DFT results

r2SCAN+U predicts that FeNiO4Rb2 [#7] has a calculated energy gap of 1.78 eV. r²SCAN predicts that FeO2Tl [#146] has a calculated energy gap of 2.08 eV. GGA-PBE predicts that MnNbP [#62] (no spin) has a calculated energy gap of 0.00 eV. r²SCAN gives vanadyl arsenate (VO(AsO4)) [#9] (no spin) a calculated energy gap of 2.25 eV. GGA-PBE gives H5PdRb3 [#127] a calculated energy gap of 2.75 eV. HSE predicts that AgI4Sb [#10] has a calculated energy gap of 1.90 eV. r2SCAN+rVV10 predicts that K2Na2O3 [#71] has a calculated energy gap of 1.88 eV. HSE gives Cs2MgS4Sn [#5] a calculated energy gap of 3.70 eV. HSE predicts that SbSc3Te3 [#11] has a calculated energy gap of 0.22 eV. GGA-PBE predicts that MnCoP [F-43m] has a calculated energy gap of 0.00 eV. r²SCAN gives MnCuAl2 [Fm-3m] (no spin) a calculated energy gap of 0.00 eV. r2SCAN+rVV10 predicts that B50Na2O18Si5 [#1] has a calculated energy gap of 0.66 eV. HSEsol gives Br6IrLiRb2 [#164] a calculated energy gap of 3.05 eV. HSEsol predicts that Cd2GaLiS4 [#82] has a calculated energy gap of 2.98 eV. r2SCAN+rVV10 gives SrCuIO6 [R3] a calculated energy gap of 1.25 eV. evGW0 predicts that beta-lead(II) oxide has a calculated energy gap of 3.04 eV. Experimentally, PbO (Pbcm) has a band gap of 2.5 eV (orthorhombic beta). r²SCAN gives Ti2W5Ru [P4/mmm] a calculated energy gap of 0.00 eV. HSE predicts that magnesium metasilicate perovskite has a calculated energy gap of 7.95 eV. As measured, MgSiO3 (enstatite, Pbca) has a band gap of 8.8 eV (300 K, normal-incidence specular reflectance). HSE gives Ac2GeI2 [#166] a calculated energy gap of 0.87 eV. r²SCAN predicts that Ag2SbSe4Sn [#166] has a calculated energy gap of 0.00 eV. DD-r2SCANH with spin-orbit coupling predicts that cadmium metaborate (CdB2O4) [#40] has a calculated energy gap of 6.84 eV. r²SCAN predicts that As2BaInLi [#119] has a calculated energy gap of 0.76 eV. HSE predicts that LuRbSe2 [#166] has a calculated energy gap of 2.79 eV. HSE predicts that I2SeSr2 [#164] has a calculated energy gap of 3.70 eV. r²SCAN predicts that NiRh2S4 [Fd-3m] has a calculated energy gap of 0.00 eV. r2SCAN+rVV10 gives Ba2O3Tl2 [#166] a calculated energy gap of 2.20 eV. r²SCAN predicts that MgCr2O7 [C2] has a calculated energy gap of 2.71 eV. HSE predicts that BaMgZnAs2 [Cmme] has a calculated energy gap of 0.93 eV. r²SCAN predicts that B2Hf3Ni2Os3 [#55] has a calculated energy gap of 0.00 eV. HSE gives B2MgO6Ti [#148] a calculated energy gap of 4.77 eV. r2SCAN+rVV10 predicts that Si2O3ClF [P3] has a calculated energy gap of 6.48 eV. HSE gives BaBr6Sr2 [#162] a calculated energy gap of 5.72 eV.